First-principles data

A neutral sulfur-on-selenium antisite (site 4 of 4) in triclinic MoWS2Se2 (space group P1, no. 1) (24-atom cell) was studied in PBE+D3(BJ) (remark: doubtful: it relaxed to a cell whose proportions differ from the given one's by over 8%), where its computed largest spacing between adjacent energy levels near the Fermi level equals 0.778 eV and its computed gap between the highest occupied and lowest unoccupied levels equals 0.778 eV. When MoWS2Se2 (alloy, P63/mmc) is measured, the optical gap is 1.74 eV (nanostructure, UV-Vis absorbance).
Within MS2, a neutral molybdenum vacancy defect in hexagonal ordered W0.5Mo0.5Se2 (space group P-6m2, no. 187) (24-atom cell) is found to have a computed largest spacing between adjacent energy levels near the Fermi level of 0.330 eV and a computed gap between the highest occupied and lowest unoccupied levels of 0.000 eV. Experimentally, W0.5Mo0.5Se2 (monolayer, P63/mmc) has an optical gap of 1.57 eV (monolayer, 300 K, photoluminescence).
Within AM05, a substitutional chlorine impurity at the oxygen site in trigonal Bi2SrO6 (space group P-31m, no. 162) (1 in 18) is found to have a computed largest spacing between adjacent energy levels near the Fermi level of 0.991 eV and a computed gap between the highest occupied and lowest unoccupied levels of 0.000 eV. In the lab, undoped Bi2SrO6 (P-31m) shows an optical gap of 1.93 eV (diffuse reflectance).
A substitutional indium impurity at the lead site in orthorhombic PbF2 (1 in 8) was studied in HSE06@PBE, where its computed largest spacing between adjacent energy levels near the Fermi level equals 2.716 eV, its computed gap between the highest occupied and lowest unoccupied levels equals 1.282 eV, its net magnetic moment of the simulation cell (spin only) equals 1 μ_B and its highest spin moment of any atom equals 0.310 μ_B. As measured, undoped PbF2 (cubic, Fm-3m) has a band gap of 5.0 eV.
Within r2SCAN, the neutral germanium self-interstitial in beta-Ge3N4 (28-atom cell) is found to have a computed largest spacing between adjacent energy levels near the Fermi level of 2.517 eV and a computed gap between the highest occupied and lowest unoccupied levels of 0.000 eV.
A neutral zirconium vacancy defect in tetragonal ordered Hf0.5Zr0.5O2 (space group P-4m2, no. 115) (24-atom cell) was studied in HSE06@PBE, where its computed largest spacing between adjacent energy levels near the Fermi level equals 2.903 eV, its computed gap between the highest occupied and lowest unoccupied levels equals 1.909 eV, its net magnetic moment of the simulation cell (spin only) equals 4 μ_B and its highest spin moment of any atom equals 0.435 μ_B.
chalcopyrite GaCuSe2 was studied in BLYP, where its computed largest spacing between adjacent energy levels near the Fermi level equals 0.256 eV and its computed gap between the highest occupied and lowest unoccupied levels equals 0.256 eV. As measured, it has a band gap of 1.67 eV (chalcopyrite).
Within PBEsol, a neutral tellurium vacancy defect (next to 2 Cd and 2 Mg) in triclinic HgCdMg2Te4 (space group P1, no. 1) (32-atom cell) is found to have a computed largest spacing between adjacent energy levels near the Fermi level of 1.234 eV and a computed gap between the highest occupied and lowest unoccupied levels of 1.234 eV.
A neutral bismuth vacancy defect (5-fold site) in orthorhombic Bi2SO5 (space group Aem2, no. 39) (32-atom cell) was studied in PBE+D3(BJ) (remark: doubtful: the moment doesn't fit the electron count, so bands are partly filled on this k-mesh), where its computed largest spacing between adjacent energy levels near the Fermi level equals 2.598 eV and its computed gap between the highest occupied and lowest unoccupied levels equals 0.000 eV.
Within HSE06, Nowotny–Juza ZnLiP is found to have a computed largest spacing between adjacent energy levels near the Fermi level of 1.888 eV and a computed gap between the highest occupied and lowest unoccupied levels of 1.888 eV. Experimentally, ZnLiP (F-43m) has a band gap of 2.12 eV (95 K).
A neutral sulfur-on-tin antisite in trigonal SnTiS3Se (space group P3m1, no. 156) (24-atom cell) was studied in PBE0, where its computed largest spacing between adjacent energy levels near the Fermi level equals 1.234 eV and its computed gap between the highest occupied and lowest unoccupied levels equals 1.234 eV.
SnGeS4 (space group P3m1) was studied in rev-vdW-DF2, where its computed largest spacing between adjacent energy levels near the Fermi level equals 0.538 eV and its computed gap between the highest occupied and lowest unoccupied levels equals 0.538 eV.
Within PBE+D4, a substitutional antimony impurity at the silicon site in monoclinic Si2CO6 (space group C2, no. 5) (25% Sb) is found to have a computed largest spacing between adjacent energy levels near the Fermi level of 2.837 eV and a computed gap between the highest occupied and lowest unoccupied levels of 0.591 eV.
rhombohedral ordered Ge1.5Si1.5N4 (space group R3, no. 146) was studied in HSE06@PBE, where its computed largest spacing between adjacent energy levels near the Fermi level equals 4.334 eV and its computed gap between the highest occupied and lowest unoccupied levels equals 4.334 eV.
Within r2SCANh, a substitutional aluminum impurity at the indium site in trigonal InSb (space group P3m1, no. 156) (1 in 18) is found to have a computed largest spacing between adjacent energy levels near the Fermi level of 0.276 eV and a computed gap between the highest occupied and lowest unoccupied levels of 0.276 eV. When undoped InSb (zincblende, F-43m) is measured, the band gap is 0.17 eV (300 K).
Within revTPSS, monoclinic V3Ga3N8 (space group Pm, no. 6) is found to have a computed largest spacing between adjacent energy levels near the Fermi level of 0.720 eV and a computed gap between the highest occupied and lowest unoccupied levels of 0.720 eV.
Within r2SCAN+D3(BJ), a substitutional chlorine impurity at the sulfur site (site 1 of 2) in orthorhombic Zn4S2SeTe (space group Pmm2, no. 25) (under -3% of biaxial strain in the (010) plane ({100} on the underlying tetragonal axes), 25% Cl) is found to have a computed largest spacing between adjacent energy levels near the Fermi level of 0.951 eV and a computed gap between the highest occupied and lowest unoccupied levels of 0.000 eV.
trigonal ordered Ge0.4375Si0.5625 (space group P3m1, no. 156) was studied in SCAN, where its computed largest spacing between adjacent energy levels near the Fermi level equals 0.265 eV and its computed gap between the highest occupied and lowest unoccupied levels equals 0.265 eV.
Within PBEsol, a substitutional hafnium impurity at the bismuth site in rhombohedral BiNbLi2O6 (space group R3, no. 146) (1 in 4) is found to have a computed largest spacing between adjacent energy levels near the Fermi level of 1.794 eV and a computed gap between the highest occupied and lowest unoccupied levels of 0.000 eV.
A substitutional arsenic impurity at the selenium site in rhombohedral ordered ZnS0.5Se0.5 (space group R3m, no. 160) (1 in 7) was studied in revPBE+U, where its computed largest spacing between adjacent energy levels near the Fermi level equals 1.485 eV and its computed gap between the highest occupied and lowest unoccupied levels equals 0.000 eV.
Within HSEsol, monoclinic CuCdMg4O6 (space group P2/m, no. 10) (remark: doubtful) is found to have a computed largest spacing between adjacent energy levels near the Fermi level of 2.982 eV.
Within LDA, trigonal ordered MoSe1.5Te0.5 (space group P3m1, no. 156) is found to have a computed largest spacing between adjacent energy levels near the Fermi level of 0.522 eV and a computed gap between the highest occupied and lowest unoccupied levels of 0.522 eV. In experiments on MoSe1.5Te0.5 (alloy, P63/mmc), the optical gap is 1.42 eV (1 layer, photoluminescence peak).
triclinic In6P5Sb (space group P1, no. 1) was studied in PBE0+D4 (remark: doubtful: the step to a band edge, which was taken from another method's bands, may not hold here), where its computed largest spacing between adjacent energy levels near the Fermi level equals 1.189 eV and its computed gap between the highest occupied and lowest unoccupied levels equals 1.189 eV. When In6P5Sb (alloy, F-43m) is measured, the band gap is 1.03 eV (film, 10 K, fit to optical absorption spectrum).
NaLaTi2O6 (space group I-42m) was studied in PBE0, where its computed largest spacing between adjacent energy levels near the Fermi level equals 4.287 eV and its computed gap between the highest occupied and lowest unoccupied levels equals 4.287 eV.
A neutral germanium vacancy defect (site 2 of 2) in monoclinic ZrHfGe2O8 (space group C2, no. 5) (24-atom cell) was studied in HSE06@PBE, where its computed largest spacing between adjacent energy levels near the Fermi level equals 3.185 eV, its computed gap between the highest occupied and lowest unoccupied levels equals 2.207 eV, its net magnetic moment of the simulation cell (spin only) equals 4 μ_B and its highest spin moment of any atom equals 0.453 μ_B.
A neutral O vacancy (next to 1 Ge, 1 Si and 1 Sn) in Sn2GeSiO8 (space group Cmmm) (24-atom cell) was studied in HSE06@PBE, where its computed largest spacing between adjacent energy levels near the Fermi level equals 2.974 eV and its computed gap between the highest occupied and lowest unoccupied levels equals 2.974 eV.
Within r2SCAN0, tetragonal ordered Hf0.5Ti0.5O2 (space group P-421m, no. 113) is found to have a computed largest spacing between adjacent energy levels near the Fermi level of 5.040 eV and a computed gap between the highest occupied and lowest unoccupied levels of 5.040 eV. As measured, Hf0.5Ti0.5O2 (orthorhombic, Pbcn) has an optical gap of 3.42 eV (film, annealed, indirect allowed transition, XPS Hf:Ti 0.38:0.62, optical absorption).
Within PBE, trigonal AlSc2N3 (space group P-3m1, no. 164) is found to have a computed largest spacing between adjacent energy levels near the Fermi level of 0.385 eV and a computed gap between the highest occupied and lowest unoccupied levels of 0.385 eV.
A neutral indium vacancy defect in rhombohedral InYO3 (space group R32, no. 155) (30-atom cell) was studied in r2SCAN, where its computed largest spacing between adjacent energy levels near the Fermi level equals 2.603 eV and its computed gap between the highest occupied and lowest unoccupied levels equals 0.000 eV. Experimentally, undoped InYO3 (P63cm) has a band gap of 3.8 eV (powder, diffuse reflectance edge).
As substituting for C (site 6 of 6) in ZrSiC2 (space group P3m1) (1 in 18) was studied in RPBE (remark: doubtful: the moment doesn't fit the electron count, so bands are partly filled on this k-mesh), where its computed largest spacing between adjacent energy levels near the Fermi level equals 0.669 eV and its computed gap between the highest occupied and lowest unoccupied levels equals 0.000 eV.
Within PBE+D3(BJ), trigonal Ga3InSe3S (space group P3m1, no. 156) is found to have a computed largest spacing between adjacent energy levels near the Fermi level of 0.552 eV and a computed gap between the highest occupied and lowest unoccupied levels of 0.552 eV.
A substitutional zinc impurity at the copper site in trigonal GaAlCu2O4 (space group P-3m1, no. 164) (1 in 8) was studied in r2SCAN, where its computed largest spacing between adjacent energy levels near the Fermi level equals 0.911 eV and its computed gap between the highest occupied and lowest unoccupied levels equals 0.000 eV. Measurements on undoped CuAl0.5Ga0.5O2 (alloy, R-3m) find a band gap of 2.84 eV (optical absorption).